When O3-NaVO<sub>2</sub> (ε<sub>biax</sub> = +3% in the (001) plane, all other strains zero) is calculated with PBE+U (remark: not the ground state), the largest single-site spin moment (m<sub>max</sub>) is 1.747 μB. In the lab, unstrained NaVO2 (C2/m) shows an ordered moment of 0.98 μB (powder, for V).

When MnO2 in P42nm (+1.5% biaxial strain in the (001) plane) is calculated with GGA-PBE, the largest single-site spin moment (m<sub>max</sub>) is 2.246 μB, the energy difference ΔE with respect to the unstrained lattice is 4.692 meV/atom and the average of the two in-plane principal stresses (tension taken as positive) is 5.249 GPa. When unstrained MnO2 (rutile, P42/mnm) is measured, the ordered moment is 2.34 μB (for Mn, neutron scattering).

We ran GGA-PBE on CaMnGa3 in P4/mmm and found that its largest single-site spin moment (m<sub>max</sub>) is 3.240 μB.

We ran GGA-PBE on ZnFe<sub>2</sub>HfO<sub>6</sub> in R3 (shear strain of +1.5% between the [0001] and [11-20] directions) (remark: doubtful: differences from other cells or methods may come from unequal k-meshes, smearings or other settings) and found that its largest single-site spin moment (m<sub>max</sub>) is 3.513 μB.

When CsRb<sub>2</sub>MnF<sub>5</sub> in P4/mbm is calculated with r²SCAN, the largest single-site spin moment (m<sub>max</sub>) is 4.520 μB.

When Li<sub>3</sub>SbNi<sub>2</sub>O<sub>6</sub> in C2/m (ordered C2/m structure with 67% unlike-atom pairs) is calculated with HSEsol, the largest single-site spin moment (m<sub>max</sub>) is 1.686 μB. Experiment gives Li3SbNi2O6 (C2/m) an ordered moment of 1.62 μB (for Ni, at a low temperature, by neutron diffraction, on a powder).

We ran PBE+U on La<sub>3</sub>Mn<sub>5</sub>TiO<sub>14</sub> in P321 and found that its largest single-site spin moment (m<sub>max</sub>) is 4.260 μB.

We ran GGA-PBEsol on Suzuki phase Na<sub>6</sub>MnCl<sub>8</sub> (+3% [110] uniaxial strain) and found that its largest single-site spin moment (m<sub>max</sub>) is 4.337 μB, its energy difference ΔE with respect to the unstrained lattice is 1.887 meV/atom and its uniaxial normal stress (compression negative) is 0.863 GPa.

We ran GGA-PBE on Cs<sub>4</sub>MnAs<sub>2</sub>Cl<sub>12</sub> in R-3m (-0.75% [1-100] uniaxial strain) and found that its largest single-site spin moment (m<sub>max</sub>) is 4.653 μB.

When GdNi<sub>2</sub>Ga<sub>9</sub> in P6/mmm is calculated with PBE+U, the largest single-site spin moment (m<sub>max</sub>) is 7.030 μB.

We ran r²SCAN on AgNiGe2O6 in C2/c and found that its largest single-site spin moment (m<sub>max</sub>) is 1.700 μB.

When TiHf<sub>2</sub>NbO<sub>8</sub> in P2 (-0.75% [010] uniaxial strain) is calculated with vdW-DF-cx, the largest single-site spin moment (m<sub>max</sub>) is 0.406 μB.

We ran GGA-PBEsol on CsVMo<sub>2</sub>O<sub>8</sub> in P-3m1 (P = 4 GPa) and found that its largest single-site spin moment (m<sub>max</sub>) is 1.490 μB.

We ran LDA on NiPSe<sub>3</sub> in R3 (ε<sub>biax</sub> = +1.5% in the (0001) plane, all other strains zero) and found that its largest single-site spin moment (m<sub>max</sub>) is 0.931 μB.

When Ni<sub>3</sub>Cd<sub>2</sub>Si<sub>3</sub>As<sub>6</sub> in I-43m is calculated with GGA-PBE, the largest single-site spin moment (m<sub>max</sub>) is 0.000 μB.

When Li<sub>2</sub>CrF<sub>6</sub> in P4<sub>2</sub>/mnm (+0.5% [001] uniaxial strain) is calculated with GGA-PBEsol, the largest single-site spin moment (m<sub>max</sub>) is 1.918 μB, the energy difference ΔE with respect to the unstrained lattice is -0.026 meV/atom and the uniaxial normal stress (compression negative) is 0.464 GPa.

When CoZnAsCl in Cm is calculated with PBE+D3(BJ) (remark: not the ground state), the largest single-site spin moment (m<sub>max</sub>) is 2.024 μB.

We ran GGA-PBEsol on Fe<sub>3</sub>NiO<sub>4</sub> in Pmmm (biaxially strained by +2% in the (001) plane) and found that its largest single-site spin moment (m<sub>max</sub>) is 3.644 μB and its average of the two in-plane principal stresses (tension taken as positive) is 4.642 GPa.

When shandite Co<sub>3</sub>Sn<sub>2</sub>S<sub>2</sub> (biaxially strained by -0.5% in the (0001) plane) is calculated with GGA-PBE, the largest single-site spin moment (m<sub>max</sub>) is 0.355 μB, the energy difference ΔE with respect to the unstrained lattice is 0.566 meV/atom and the average of the two in-plane principal stresses (tension taken as positive) is -1.030 GPa. Measurements on unstrained Co3Sn2S2 (rhombohedral shandite, R-3m) find an ordered moment of 0.3 μB (for Co, earlier transport measurements as cited).

We ran rVV10 on MnPS3 in C2/m (remark: not the ground state) and found that its largest single-site spin moment (m<sub>max</sub>) is 4.245 μB. In experiments on it, the ordered moment is 4.43 μB (for Mn, by neutron diffraction).

We ran r²SCAN on Na<sub>2</sub>V<sub>2</sub>O<sub>5</sub>F<sub>2</sub> in C2/c and found that its largest single-site spin moment (m<sub>max</sub>) is 0.000 μB.

When Ni<sub>4</sub>TiGeO<sub>8</sub> in F-43m (biaxially strained by +2.25% in the (111) plane) is calculated with GGA-PBEsol, the largest single-site spin moment (m<sub>max</sub>) is 1.523 μB, the energy difference ΔE with respect to the unstrained lattice is 8.738 meV/atom and the average of the two in-plane principal stresses (tension taken as positive) is 6.313 GPa.

When Co<sub>4</sub>Cr<sub>4</sub>Ge<sub>7</sub> in I4/mmm is calculated with GGA-PBE, the largest single-site spin moment (m<sub>max</sub>) is 2.620 μB.

When LaVRe2Si in C2/m is calculated with GGA-PBE, the largest single-site spin moment (m<sub>max</sub>) is 1.250 μB.